1. BaYAu₂ (P4/mmm, no. 123): r²SCAN lattice constant a 3.733 Å, lattice constant c 7.739 Å
2. L10 NiFe (P4/mmm), Sb substituting for Fe, 1 in 16: r²SCAN lattice constant a 2.536 Å, lattice constant c 3.554 Å, mean distance from the doped site to its 12 nearest neighbours 2.597 Å, change in volume per atom 2.413 %
3. wurtz-stannite Cu₂CdSiS₄, O substitutional on S (O(S)) (site 1 of 3), substituted fraction x = 1/16: r²SCAN lattice constant a 7.584 Å, lattice constant b 6.484 Å, lattice constant c 6.203 Å, mean distance from the doped site to its 4 nearest neighbours 2.511 Å, change in volume per atom -0.231 %
4. FePt3Ni12 (Fmmm), Co substituting for Ni (next to 8 Ni and 4 Pt), 1 in 24: r²SCAN lattice constant a 7.208 Å, lattice constant b 7.212 Å, lattice constant c 14.38 Å, mean distance from the doped site to its 12 nearest neighbours 2.561 Å, change in volume per atom 0.088 %
5. WP₂ (Cmc2₁, no. 36), Sc substitutional on W (Sc(W)), substituted fraction x = 1/12: r²SCAN lattice constant a 3.213 Å, lattice constant b 11.22 Å, lattice constant c 4.995 Å, mean distance from the doped site to its 7 nearest neighbours 2.580 Å, change in volume per atom 1.475 %
6. MnZnTi₂O₆ (R3, no. 146): r²SCAN lattice constant a 5.098 Å, lattice constant c 14.04 Å
7. Ir₄Co₅ (I4/mmm, no. 139): r²SCAN lattice constant a 7.824 Å, lattice constant c 3.668 Å, density 15.73 g/cm³, mean distance to the nearest neighbour 2.538 Å, shortest distance between two atoms 2.465 Å
8. Ti₅Ga₁₁ (P4mm, no. 99): r²SCAN lattice constant a 3.862 Å, lattice constant c 16.52 Å
9. HT-TiPtGe (Pnma, no. 62): r²SCAN lattice constant a 6.405 Å, lattice constant b 3.880 Å, lattice constant c 7.515 Å, density 11.22 g/cm³, mean distance to the nearest neighbour 2.516 Å, shortest distance between two atoms 2.445 Å [experimental value: a = 6.371, b = 3.857, c = 7.537 Å (quoted from experiment, on the paper's own axes)]
10. Rh₂Al₅ (P6₃/mmc, no. 194), Ti substitutional on Rh (Ti(Rh)) (12-fold site), substituted fraction x = 1/8: r²SCAN lattice constant a 7.891 Å, lattice constant c 7.959 Å, mean distance from the doped site to its 12 nearest neighbours 2.720 Å, change in volume per atom 1.453 %
11. TaRhCu₄ (F-43m, no. 216): r²SCAN lattice constant a 6.714 Å, density 11.81 g/cm³, mean distance to the nearest neighbour 2.506 Å, mean distance from Ta to its 16 nearest neighbours 2.815 Å
12. Na₂GaI₃ (Immm, no. 71): r²SCAN lattice constant a 4.602 Å, lattice constant b 6.518 Å, lattice constant c 13.86 Å
13. Mn₃Co₄Ga (I4/mmm, no. 139): r²SCAN lattice constant a 4.004 Å, lattice constant c 11.43 Å, density 8.527 g/cm³, mean distance to the nearest neighbour 2.442 Å, mean distance from Mn to its 8 nearest neighbours 2.452 Å
14. V₄Al₅ (I4/mmm, no. 139): r²SCAN lattice constant a 8.479 Å, lattice constant c 3.561 Å
15. Y₂Pd₄GaGe₃ (C222, no. 21), Bi substitutional on Ge (Bi(Ge)) (4-fold site), substituted fraction x = 1/9: r²SCAN lattice constant a 5.981 Å, lattice constant b 5.976 Å, lattice constant c 10.46 Å, mean distance from the doped site to its 4 nearest neighbours 2.715 Å, change in volume per atom 2.548 %
16. Cu2Sb-type MnAlGe (P4/nmm, no. 129), Sn substitutional on Ge (Sn(Ge)), doped with 12.5% tin: GGA-PBEsol lattice constant a 3.880 Å, lattice constant c 5.858 Å, mean distance from the doped site to its 9 nearest neighbours 2.712 Å, change in volume per atom 2.182 %
17. Cd₅HgS₄Se₂ (P3m1, no. 156), Bi substitutional on Hg (Bi(Hg)), substituted fraction x = 1/4: r²SCAN lattice constant a 4.244 Å, lattice constant c 20.82 Å, mean distance from the doped site to its 4 nearest neighbours 2.760 Å, change in volume per atom 1.671 %
18. LaAlB₂O₆ (R-3, no. 148), Ti substitutional on La (Ti(La)), substituted fraction x = 1/4: r²SCAN lattice constant a 4.740 Å, lattice constant c 15.61 Å, mean distance from the doped site to its 6 nearest neighbours 2.181 Å, change in volume per atom -3.986 %
19. La₂Cl₅At (Pm, no. 6): r²SCAN lattice constant a 7.472 Å, lattice constant b 4.418 Å, lattice constant c 7.888 Å
20. Heusler Co₂MnGa, Re substitutional on Mn (Re(Mn)), doped with 25% rhenium: r²SCAN lattice constant a 5.729 Å, mean distance from the doped site to its 8 nearest neighbours 2.459 Å, change in volume per atom 2.772 %
21. Ca₃Pd₉B₂Ge (P-3m1, no. 164): r²SCAN lattice constant a 5.801 Å, lattice constant c 8.755 Å
22. ZnGa₄As₄S (R3m, no. 160), Te substitutional on As (Te(As)) (site 3 of 4), substituted fraction x = 1/16: r²SCAN lattice constant a 4.018 Å, lattice constant c 48.77 Å, mean distance from the doped site to its 4 nearest neighbours 2.675 Å, change in volume per atom 2.387 %
23. La₂Ru₂CGe₂ (C2/m, no. 12), Y substitutional on La (Y(La)), substituted fraction x = 1/8: r²SCAN lattice constant a 11.36 Å, lattice constant b 4.197 Å, lattice constant c 7.223 Å, mean distance from the doped site to its 2 nearest neighbours 2.679 Å, change in volume per atom -1.508 %
24. Zr₁₂V₁₁BiC₄ (R3m, no. 160): r²SCAN lattice constant a 8.699 Å, lattice constant c 21.33 Å
25. BaNi₃Zn₂ (P6/mmm, no. 191), Ga substitutional on Zn (Ga(Zn)), doped with 16.7% gallium: r²SCAN lattice constant a 5.435 Å, lattice constant c 3.805 Å, mean distance from the doped site to its 6 nearest neighbours 2.447 Å, change in volume per atom 0.240 %
26. Zr₃GeO₈ (I-42m, no. 121): r²SCAN lattice constant a 5.019 Å, lattice constant c 10.49 Å [experimental value: a = 5.005, c = 10.55 Å (neutron diffraction)]
27. YZrN₂ (P4/mmm, no. 123): r²SCAN lattice constant a 3.344 Å, lattice constant c 4.717 Å, density 6.553 g/cm³, mean distance to the nearest neighbour 2.358 Å, shortest distance between two atoms 2.358 Å
28. Pt₇Ag₅ (Cm, no. 8), Ga substitutional on Pt (Ga(Pt)) (site 5 of 7), substituted fraction x = 1/21: r²SCAN lattice constant a 9.332 Å, lattice constant b 2.778 Å, lattice constant c 14.96 Å, mean distance from the doped site to its 12 nearest neighbours 2.821 Å, change in volume per atom 0.007 %
29. Cu₂ZnSiS₂Se₂ (Fmm2, no. 42), B substitutional on Si (B(Si)), substituted fraction x = 1/4: r²SCAN lattice constant a 7.431 Å, lattice constant b 7.595 Å, lattice constant c 10.77 Å, mean distance from the doped site to its 4 nearest neighbours 2.029 Å, change in volume per atom -2.381 %
30. SrAu4CuGa2 (R-3m): r²SCAN lattice constant a 4.402 Å, lattice constant c 27.97 Å
31. Cd3ZnO4 (Pmn21), Bi substituting for Cd (site 1 of 2), 1 in 12: r²SCAN lattice constant a 7.158 Å, lattice constant b 6.115 Å, lattice constant c 5.581 Å, mean distance from the doped site to its 4 nearest neighbours 2.246 Å, change in volume per atom 1.662 %
32. Po (Pm-3m, no. 221): r²SCAN lattice constant a 3.336 Å, density 9.347 g/cm³, mean distance to the nearest neighbour 3.336 Å, shortest distance between two atoms 3.336 Å [experimental value: a = 3.35 Å (simple cubic, room-temperature form), density 9.2 g/cm³ (298 K)]